When Cd3ZnS4 (space group P3m1) is calculated with PW91, the computed Eg^dir is 1.151 eV.

When Cu5NiSn2 (space group Pmm2) (+1.6% strain applied along the [010] axis) is calculated with PBE, the maximum first-shell bond length around tin is 2.812 Å and the mean transverse strain ε_trans is -0.525 %.

When spinel MgRh2O4 (ε_biax = +2% in the (111) plane) is calculated with PBEsol, the electron effective mass m* is 0.64 m_0.

We ran PET-OMat-S (machine-learned potential) on CeNiPdAl3 (space group P63/mmc) and found that its lowest ω_opt(Γ) (< 0 if imaginary) is 76.18 cm-1.

When LaMn2Si2 (space group I4/mmm) (+4.5% strain applied along the [110] axis) is calculated with MS2, the N(E) within ~0.2 eV of EF is 0.543 states/eV per atom, the spin polarization near EF is -38.44 % and the maximum local spin moment is 2.114 Bohr magnetons. When unstrained LaMn2Si2 (I4/mmm) is measured, the ordered moment is 2.74 μB (for Mn, 4.2 K, neutron powder diffraction).

When Sn3Ge4Se4Te3 (space group R3m) (+2.4% biaxial (0001) strain at constant perpendicular cell length) is calculated with PBEsol (remark: doubtful: the gap is so narrow that the bands may be inverted), the electron effective mass m* is 0.15 m_0.

When ScIn2AlO6 (space group R3) is calculated with MACE-MPA-0 (machine-learned potential), the bulk elastic modulus is 170 GPa.

We ran PET-OMat-S (machine-learned potential) on MnAl2TiO6 (space group R3) and found that its bulk elastic modulus is 184 GPa.